1. Al5RhW2 in P4/mmm, no. 123: PET-MAD-S 1.6 (machine-learned potential) single-crystal elastic constant C44 87.22 GPa, Hill-averaged Poisson ratio 0.293, longitudinal wave speed c_L in a polycrystal 5.670 km/s, polycrystalline transverse sound velocity 3.068 km/s, Debye temperature from elastic constants 414.7 K
2. B2 MgAg in Pm-3m: GGA-PBEsol single-crystal elastic constant C44 55.94 GPa, Hill-averaged Poisson ratio 0.309, longitudinal wave speed c_L in a polycrystal 4.316 km/s, polycrystalline transverse sound velocity 2.270 km/s, Debye temperature from elastic constants 290.0 K; vs expt.: C44 48 GPa (B2, single crystal, 298 K)
3. ordered Mg0.5Cd0.5Te in P-4m2, no. 115: PET-OMAD-S (machine-learned potential) single-crystal elastic constant C44 15.69 GPa, Hill-averaged Poisson ratio 0.366, longitudinal wave speed c_L in a polycrystal 3.301 km/s, polycrystalline transverse sound velocity 1.519 km/s, Debye temperature from elastic constants 157.7 K
4. MgGeN2 (magnesium germanium nitride) in P3m1, no. 156: SevenNet-l3i5 (machine-learned potential) single-crystal elastic constant C44 53.62 GPa, Hill-averaged Poisson ratio 0.296, longitudinal wave speed c_L in a polycrystal 7.268 km/s, polycrystalline transverse sound velocity 3.915 km/s, Debye temperature from elastic constants 563.7 K
5. ordered AlP0.25As0.75 in I-42m, no. 121: PET-OMAD-S (machine-learned potential) single-crystal elastic constant C44 49.12 GPa, Hill-averaged Poisson ratio 0.276, empirically predicted hardness H_V 5.640 GPa, longitudinal wave speed c_L in a polycrystal 5.963 km/s, polycrystalline transverse sound velocity 3.317 km/s, Debye temperature from elastic constants 391.1 K
6. 2H-AgInO2 in P63/mmc: PET-OMAD-S (machine-learned potential) single-crystal elastic constant C44 10.39 GPa, Hill-averaged Poisson ratio 0.384
7. ordered Ga0.5In0.5N in R-3m, no. 166: PET-MAD-S 1.6 (machine-learned potential) single-crystal elastic constant C44 105.7 GPa, Hill-averaged Poisson ratio 0.282, longitudinal wave speed c_L in a polycrystal 6.666 km/s, polycrystalline transverse sound velocity 3.673 km/s, Debye temperature from elastic constants 548.1 K
8. tetragonal zirconium(II) hydride: PET-MAD-S 1.6 (machine-learned potential) (remark: doubtful: it relaxed to a cell whose proportions differ from the given one's by over 8%) single-crystal elastic constant C44 53.21 GPa, Hill-averaged Poisson ratio 0.361, longitudinal wave speed c_L in a polycrystal 4.949 km/s, polycrystalline transverse sound velocity 2.305 km/s, Debye temperature from elastic constants 365.8 K
9. Pb2BaP2 in P-3m1, no. 164: PET-OMat-S+D3(BJ) (machine-learned potential) single-crystal elastic constant C44 25.28 GPa, Hill-averaged Poisson ratio 0.383
10. ordered Mg0.5Cd0.5Ag in Fm-3m, no. 225: GGA-PBEsol single-crystal elastic constant C44 58.96 GPa, Hill-averaged Poisson ratio 0.369
11. Ir2Sb in Fm-3m, no. 225: GGA-PBEsol single-crystal elastic constant C44 63.71 GPa, direction-averaged Drude plasma frequency 6.803 eV, ρ_0λ averaged over transport directions 10.55 10⁻¹⁶ Ω m², Hill-averaged Poisson ratio 0.359, longitudinal wave speed c_L in a polycrystal 4.476 km/s, polycrystalline transverse sound velocity 2.101 km/s
12. InBPSb in R3m, no. 160: PET-OMat-S (machine-learned potential) single-crystal elastic constant C44 34.12 GPa, Hill-averaged Poisson ratio 0.244, empirically predicted hardness H_V 6.348 GPa, longitudinal wave speed c_L in a polycrystal 4.893 km/s, polycrystalline transverse sound velocity 2.848 km/s, Debye temperature from elastic constants 334.2 K
13. cubic strontium difluoride in Fm-3m, no. 225: GGA-PBEsol single-crystal elastic constant C44 31.81 GPa, Hill-averaged Poisson ratio 0.299, longitudinal wave speed c_L in a polycrystal 5.257 km/s, polycrystalline transverse sound velocity 2.816 km/s, Debye temperature from elastic constants 371.7 K; vs expt.: C44 31.28 GPa (fluorite, single crystal, 300 K, ultrasonic), Poisson's ratio 0.29, longitudinal speed of sound 5.228 km/s (260 K, Hill average of single-crystal elastic constants), transverse speed of sound 2.844 km/s (fluorite, 300 K, Hill average of single-crystal constants, ultrasonic pulse), Debye temperature 378 K (cubic, single crystal)
14. Heusler GaNi2Sc: GGA-PBEsol single-crystal elastic constant C44 74.88 GPa, Hill-averaged Poisson ratio 0.337, longitudinal wave speed c_L in a polycrystal 5.509 km/s, polycrystalline transverse sound velocity 2.733 km/s, Debye temperature from elastic constants 386.1 K
15. alpha-elemental bismuth, at p = 1 GPa: PET-OMAD-S (machine-learned potential) single-crystal elastic constant C44 19.32 GPa, Hill-averaged Poisson ratio 0.328, longitudinal wave speed c_L in a polycrystal 2.389 km/s, polycrystalline transverse sound velocity 1.208 km/s, Debye temperature from elastic constants 125.2 K; vs expt.: Bi (R-3m) at ambient pressure: Poisson's ratio 0.33 (293 K, isotropic solid), longitudinal speed of sound 2200 m/s (polycrystal), transverse speed of sound 1.1 km/s (polycrystal, 293 K), Debye temperature 119 K (low-temperature value); Bi (α-As type, R-3m) at ambient pressure: C44 11.5 GPa
16. GaAlN2 in P4/mmm: PET-OMAD-S (machine-learned potential) single-crystal elastic constant C44 235.6 GPa, Hill-averaged Poisson ratio 0.201, longitudinal wave speed c_L in a polycrystal 8.852 km/s, polycrystalline transverse sound velocity 5.415 km/s, Debye temperature from elastic constants 859.8 K
17. B2 caesium iodide: GGA-PBEsol single-crystal elastic constant C44 7.19 GPa, Hill-averaged Poisson ratio 0.244, longitudinal wave speed c_L in a polycrystal 2.228 km/s, polycrystalline transverse sound velocity 1.296 km/s, Debye temperature from elastic constants 119.5 K; vs expt.: C44 6.2 GPa (cesium chloride, single crystal), Poisson's ratio 0.268 (CsCl structure, polycrystal, 298 K, Voigt-Reuss-Hill average of single-crystal constants, from single-crystal elastic constants), longitudinal speed of sound 2.212 km/s (CsCl structure, polycrystal, derived from elastic constants and density, VRH average), transverse speed of sound 1.276 km/s (CsCl type, 286 K, Hill average of single-crystal elastic constants, ultrasonic pulse), Debye temperature 102 K (from measurements near half the Debye temperature)
18. Pd in Fm-3m: GGA-PBE single-crystal elastic constant C44 66.71 GPa, Hill-averaged Poisson ratio 0.376, longitudinal wave speed c_L in a polycrystal 4.479 km/s, polycrystalline transverse sound velocity 2.000 km/s, Debye temperature from elastic constants 269.5 K; vs expt.: C44 70.8 GPa (fcc, single crystal), Poisson's ratio 0.39 (fcc, 298 K, annealed), longitudinal speed of sound 4.68 km/s, transverse speed of sound 1900 m/s, or 1.9 km/s (fcc), Debye temperature 274 K (fcc)
19. HfTiCO in P4/mmm, no. 123: SevenNet-0 (machine-learned potential) single-crystal elastic constant C44 68.28 GPa, Hill-averaged Poisson ratio 0.324, longitudinal wave speed c_L in a polycrystal 6.218 km/s, polycrystalline transverse sound velocity 3.175 km/s, Debye temperature from elastic constants 473.4 K
20. Be (beryllium) in P6_3/mmc, no. 194: PET-OMat-S (machine-learned potential) single-crystal elastic constant C44 143.3 GPa, Hill-averaged Poisson ratio 0.109, longitudinal wave speed c_L in a polycrystal 12.31 km/s, polycrystalline transverse sound velocity 8.154 km/s, Debye temperature from elastic constants 1337 K; vs expt.: C44 154.9 GPa (hcp, single crystal, 298 K, adiabatic), Poisson's ratio 0.05 (293 K), longitudinal speed of sound 12.89 km/s (isotropic), transverse speed of sound 8880 m/s (293 K), Debye temperature 1440 K (hcp, low-temperature value)
21. In2PSb in P-4m2: DFT-LDA single-crystal elastic constant C44 33.90 GPa, Hill-averaged Poisson ratio 0.299, empirically predicted hardness H_V 4.009 GPa, longitudinal wave speed c_L in a polycrystal 4.094 km/s, polycrystalline transverse sound velocity 2.192 km/s, Debye temperature from elastic constants 238.0 K
22. ordered Ge0.375Si0.625 in P-4m2, no. 115: PET-OMAD-S (machine-learned potential) single-crystal elastic constant C44 59.28 GPa, Hill-averaged Poisson ratio 0.252, empirically predicted hardness H_V 7.157 GPa, longitudinal wave speed c_L in a polycrystal 6.335 km/s, polycrystalline transverse sound velocity 3.649 km/s, Debye temperature from elastic constants 438.0 K
23. Ga3P2Sb in I-4m2, no. 119: PET-OMAD-S (machine-learned potential) single-crystal elastic constant C44 46.30 GPa, Hill-averaged Poisson ratio 0.269, empirically predicted hardness H_V 5.406 GPa, longitudinal wave speed c_L in a polycrystal 4.857 km/s, polycrystalline transverse sound velocity 2.731 km/s, Debye temperature from elastic constants 319.7 K
24. WTaCSi in P3m1: PET-MAD-S 1.6 (machine-learned potential) single-crystal elastic constant C44 188.4 GPa, Hill-averaged Poisson ratio 0.245, longitudinal wave speed c_L in a polycrystal 5.742 km/s, polycrystalline transverse sound velocity 3.335 km/s, Debye temperature from elastic constants 467.7 K
25. Hf (hafnium metal) in Fm-3m, no. 225: r²SCAN single-crystal elastic constant C44 72.05 GPa, direction-averaged Drude plasma frequency 6.091 eV, ρ_0λ averaged over transport directions 6.785 10⁻¹⁶ Ω m², Hill-averaged Poisson ratio 0.291, longitudinal wave speed c_L in a polycrystal 3.586 km/s, polycrystalline transverse sound velocity 1.948 km/s; vs expt.: Hf (P63/mmc): Poisson's ratio 0.29 (298 K), longitudinal speed of sound 3671 m/s; Hf (hcp, P63/mmc): transverse speed of sound 2000 m/s
26. Al2InP2As in I-4m2, no. 119: PET-OMAD-S (machine-learned potential) single-crystal elastic constant C44 44.96 GPa, Hill-averaged Poisson ratio 0.292, empirically predicted hardness H_V 5.198 GPa, longitudinal wave speed c_L in a polycrystal 5.623 km/s, polycrystalline transverse sound velocity 3.046 km/s, Debye temperature from elastic constants 356.9 K
27. NaCl-type calcium monoselenide: GGA-PBEsol single-crystal elastic constant C44 27.41 GPa, Hill-averaged Poisson ratio 0.227, longitudinal wave speed c_L in a polycrystal 5.028 km/s, polycrystalline transverse sound velocity 2.989 km/s, Debye temperature from elastic constants 336.1 K
28. NbC (niobium(IV) carbide) in P6_3/mmc, no. 194: PET-MAD-S 1.6 (machine-learned potential) single-crystal elastic constant C44 130.7 GPa, Hill-averaged Poisson ratio 0.290, longitudinal wave speed c_L in a polycrystal 8.115 km/s, polycrystalline transverse sound velocity 4.410 km/s, Debye temperature from elastic constants 650.3 K; vs expt.: NbC (Fm-3m): Poisson's ratio 0.22 (experiment of Brown et al. 1966); NbC (NaCl type, Fm-3m): Debye temperature 740 K (from elastic constants)
29. KCl (muriate of potash), at p = 8 GPa: DFT-LDA single-crystal elastic constant C44 1.24 GPa, Hill-averaged Poisson ratio 0.386; vs expt.: KCl (rocksalt, Fm-3m) at ambient pressure: C44 6.25 GPa; KCl (sylvite, Fm-3m) at ambient pressure: Poisson's ratio 0.27
30. NaAs3 in R-3m, no. 166: PET-MAD-S 1.6 (machine-learned potential) (remark: doubtful: the cell is unstable against strain in DFT) single-crystal elastic constant C44 1.22 GPa, Hill-averaged Poisson ratio 0.418, longitudinal wave speed c_L in a polycrystal 2.165 km/s, polycrystalline transverse sound velocity 0.814 km/s, Debye temperature from elastic constants 84.58 K
31. ordered GaP0.5As0.5 in P-4m2, no. 115: PET-OMAD-S (machine-learned potential) single-crystal elastic constant C44 53.24 GPa, Hill-averaged Poisson ratio 0.260, empirically predicted hardness H_V 6.112 GPa, longitudinal wave speed c_L in a polycrystal 5.114 km/s, polycrystalline transverse sound velocity 2.914 km/s, Debye temperature from elastic constants 347.5 K
32. IrO2 (iridium dioxide) in P4_2/mnm, no. 136: PET-OMAD-S (machine-learned potential) single-crystal elastic constant C44 113.8 GPa, Hill-averaged Poisson ratio 0.343